SCAN gives Ta2CuAl [I4/mmm, tetragonal] a volume of 15.3 Å³/atom.
HSE06+D3(BJ) predicts that MgAu2F8 [C2/m, monoclinic] has a volume of 14.0 Å³/atom. Experimentally, MgAu2F8 (P21/c) has a volume of 14.02 Å³/atom (diffraction).
r²SCAN gives TiOs2Si [Fm-3m] a volume of 13.5 Å³/atom.
HISS+SOC gives LaAuIn5 [P4/mmm] a volume of 25.3 Å³/atom.
WC predicts that Tl2PtBr5Cl [I4mm] has a volume of 27.5 Å³/atom.
SG4 gives TaSi2 [Cmcm] a volume of 14.7 Å³/atom. In experiments on TaSi2 (P6422), the volume is 14.47 Å³/atom (diffraction).
r2SCAN+D3(BJ)-ATM gives KCuS [Cmcm, orthorhombic] a volume of 29.5 Å³/atom.
MACE-MPA-0 (machine-learned potential) predicts that Rb2AgRhF6 [Fm-3m, cubic] has a volume of 17.3 Å³/atom.
MEAM (force field) predicts that MoPt2 [Immm] (-2% uniaxial strain along [010]) has a volume of 14.8 Å³/atom. Experiment gives unstrained MoPt2 (Immm) a volume of 15.06 Å³/atom (diffraction).
GGA-PBEsol gives Hg3HfTi2N6 [C2/m, monoclinic] a volume of 13.4 Å³/atom.
rVV10 gives Si5GeP6 [Cm, monoclinic] a volume of 21.2 Å³/atom.
PET-OMAD-S (machine-learned potential) predicts that BaSnZnSb2 [Cmc21, orthorhombic] (P = 2 GPa) has a volume of 28.3 Å³/atom.
PET-OMat-S (machine-learned potential) gives ordered In0.5Ga0.25Al0.25Sb [Pm, monoclinic] a volume of 33.3 Å³/atom.
PET-OMAD-S+D3(BJ) (machine-learned potential) predicts that AgTaCl6 [R-3, rhombohedral] (+1.5% (0001) biaxial strain) has a volume of 23.1 Å³/atom.
PET-OMAD-S (machine-learned potential) gives ordered InSb0.75As0.25 [Pm-3m, cubic] a volume of 26.3 Å³/atom.
GGA-PBEsol predicts that Ba4Mg2CuAuSn4 [Imm2, orthorhombic] has a volume of 31.6 Å³/atom.
r²SCAN gives Ba2AuSb [P4/mmm, tetragonal] a volume of 35.4 Å³/atom.
DFT-LDA predicts that GeSi5 [P3m1, trigonal] has a volume of 20.0 Å³/atom.
rVV10 predicts that MoSnPtS6 [Cm, monoclinic] has a volume of 21.1 Å³/atom.
SOGGA gives NaAu2PSe4 [I222] (at 1.5 GPa) a volume of 22.7 Å³/atom.
r2SCAN+SOC gives VMoIrCu [Pmmm] a volume of 13.5 Å³/atom.
r²SCAN predicts that SrHfP2O8 [P-3] has a volume of 13.8 Å³/atom.
rMS-RPBEl gives Ag2CdSiSe4 [I-42m, tetragonal] (uniaxial strain ∥ [001]: +0.5%) a volume of 26.3 Å³/atom.
r²SCAN gives double perovskite Ba2InSbO6 a volume of 14.2 Å³/atom.
SevenNet-l3i5 (machine-learned potential) gives Ba2Zn3Ag [R-3m, rhombohedral] a volume of 26.0 Å³/atom.
r2SCAN+SOC predicts that SrMgPd2Zn [I-4m2, tetragonal] has a volume of 20.7 Å³/atom.
r²SCAN predicts that Pb3Sc4O9 [R-3, rhombohedral] has a volume of 13.9 Å³/atom.
r²SCAN predicts that ordered Hg0.25Cd0.25Zn0.5Se [Pmm2, orthorhombic] has a volume of 25.8 Å³/atom.
HSE gives BaCoNiSb2 [I-4m2, tetragonal] (remark: doubtful: it relaxed to a cell whose proportions differ from the given one's by over 8%) a volume of 23.2 Å³/atom.
r²SCAN gives InGa4AlAs6 [P3m1, trigonal] a volume of 23.7 Å³/atom.
GGA-PBEsol gives ZnH4O2BrCl [Cm] a volume of 13.0 Å³/atom.
PET-OMat-S (machine-learned potential) gives NaGaBr3 [C2/m] (remark: doubtful: it relaxed to a cell whose proportions differ from the given one's by over 8%) a volume of 38.0 Å³/atom.